{"compound": "monoclinic KLiZn₃O₄", "space_group": "Cm, monoclinic", "method": "DFT (PBEsol)", "average volume per atom [Å^3/atom]": 12.3}
{"compound": "Au8Ge", "space_group": "I4/mmm", "method": "r²SCAN+rVV10+SOC", "average volume per atom [Å^3/atom]": 17.2}
{"compound": "scheelite-type YVO₄", "space_group": "I4₁/a, tetragonal", "system": "at 1.5 GPa", "method": "CHGNet 0.3.0 (machine-learned potential)", "average volume per atom [Å^3/atom]": 12.2, "expt.": "YVO4 (I41/amd) at ambient pressure: volume 13.28 Å³/atom (diffraction)"}
{"compound": "rhombohedral Cd₅Zn₃Se₆Te₂", "space_group": "R3m, rhombohedral", "method": "DFT (PBEsol)", "average volume per atom [Å^3/atom]": 27.3}
{"compound": "CaGa4O7", "space_group": "C2/c", "system": "+0.5% uniaxial strain along [010]", "method": "GFN1-xTB (tight binding)", "average volume per atom [Å^3/atom]": 13.3, "expt.": "unstrained CaGa4O7 (C2/c): volume 13.36 Å³/atom (diffraction)"}
{"compound": "orthorhombic LaMn₂SiN", "space_group": "Cmcm, orthorhombic", "system": "-1.5% uniaxial strain along [100]", "method": "DFT (r2SCAN)", "average volume per atom [Å^3/atom]": 15.9}
{"compound": "tetragonal O", "space_group": "I4/mmm, tetragonal", "system": "at 4 GPa", "method": "r²SCAN+D3(BJ)", "average volume per atom [Å^3/atom]": 9.4}
{"compound": "orthorhombic V₂SSe₃", "space_group": "Pmn2₁, orthorhombic", "system": "+1.5% biaxial strain in the (001) plane", "method": "r²SCAN+rVV10", "average volume per atom [Å^3/atom]": 20.4}
{"compound": "orthorhombic Pt₂RhCoAl₄", "space_group": "Cmmm, orthorhombic", "method": "DFT (r2SCAN)", "average volume per atom [Å^3/atom]": 13.4}
{"compound": "cubic IrSn₂", "space_group": "Fm3̄m, cubic", "method": "DFT (PBEsol)", "average volume per atom [Å^3/atom]": 21.3, "expt.": "volume 21.22 Å³/atom (diffraction)"}
{"compound": "tetragonal CsRbCa₂P₂", "space_group": "P4mm, tetragonal", "method": "DFT (PBEsol)", "average volume per atom [Å^3/atom]": 32.9}
{"compound": "rhombohedral Ga₄AlN₂P₃", "space_group": "R3m, rhombohedral", "method": "DFT (PBEsol)", "average volume per atom [Å^3/atom]": 16.3}
{"compound": "YAB (YAl3B4O12)", "space_group": "R32", "system": "at 8 GPa", "method": "hybrid DFT (HSE06)", "average volume per atom [Å^3/atom]": 8.6, "expt.": "YAl3B4O12 (R32) at ambient pressure: volume 9.02 Å³/atom (diffraction)"}
{"compound": "tetragonal SnSeS", "space_group": "P4/mbm, tetragonal", "method": "SevenNet-l3i5 (machine-learned potential)", "average volume per atom [Å^3/atom]": 24.8}
{"compound": "rhombohedral Pd₃Cu₂In₂", "space_group": "R3̄m, rhombohedral", "system": "+1% biaxial strain in the (0001) plane", "method": "hybrid DFT (HSE06)", "average volume per atom [Å^3/atom]": 16.3}
{"compound": "monoclinic Zn₆SSe₂Te₃", "space_group": "Pm, monoclinic", "method": "DFT (PBEsol)", "average volume per atom [Å^3/atom]": 24.5}